Calculated properties

We ran HSE on KRhF₆ (R3̄, no. 148) (at p = 20 GPa) and found that its largest spin moment on one atom is 1.152 μB. When V₂MoS₅Te (P3m1, no. 156) is calculated with HISS, the largest spin moment on one atom is 1.400 μB. When Ca₂NiN₂ (I4/mmm, no. 139) is calculated with PBEsol+SOC, the largest spin moment on one atom is 0.921 μB and the largest orbital moment on one atom, in size is 0.014 μB. We ran r²SCAN on BaCoSO (P2₁/m, no. 11) and found that its largest spin moment on one atom is 2.271 μB. In the lab, BaCoSO (orthorhombic, BaZnSO type, Cmcm) shows an ordered moment of 2.75 μB (for Co, neutron powder diffraction). We ran LDA on MoVTe₄ (P6̄m2, no. 187) and found that its largest spin moment on one atom is 0.721 μB. When Mn₃HgTe₄ (R3m, no. 160) is calculated with GGA-PBEsol (remark: not the ground state), the largest spin moment on one atom is 4.428 μB. We ran r²SCAN+SOC on Cs₂SrFeO₆ (Fm3̄m, no. 225) (remark: not the ground state) and found that its largest spin moment on one atom is 2.698 μB and its largest orbital moment on one atom, in size is 0.005 μB. We ran optB86b-vdW+U on GdScO₂ (R3̄m, no. 166) (at p = 8 GPa) and found that its largest spin moment on one atom is 6.842 μB.